When Mg3ZnO4 (Imm2) is calculated with mBJ, the theoretical VBM–CBM gap is 4.54 eV.
When triclinic ordered CsGaBr₀.₅Cl₂.₅ (P1) is calculated with HSE06, the theoretical VBM–CBM gap is 4.79 eV.
We ran HSE06 on tetragonal WPtCu (P4/nmm) (biaxial ε∥ = -2%, (110) plane) and found that its theoretical VBM–CBM gap is 0.00 eV.
When hexagonal Ti₂Sn (P6₃/mmc) (4 GPa) is calculated with PBEsol+SOC, the theoretical VBM–CBM gap is 0.00 eV.
We ran HSE03 on rhombohedral Lu₆TaO₁₂ (R-3) and found that its theoretical VBM–CBM gap is 0.00 eV.
When scheelite-type CaMoO₄ (I4₁/a) (biaxial ε∥ = +0.5%, (110) plane) is calculated with r²SCANh, the theoretical VBM–CBM gap is 4.81 eV. In the lab, unstrained CaMoO4 (I41/a) shows a band gap of 4.76 eV (single crystal, optical absorption edge).
We ran LDA on orthorhombic CaTe₃ (Aea2) and found that its theoretical VBM–CBM gap is 0.00 eV.
When triclinic Al₂Sn₄O₁₁ (P-1) is calculated with HSE06+D3(BJ), the theoretical VBM–CBM gap is 3.90 eV.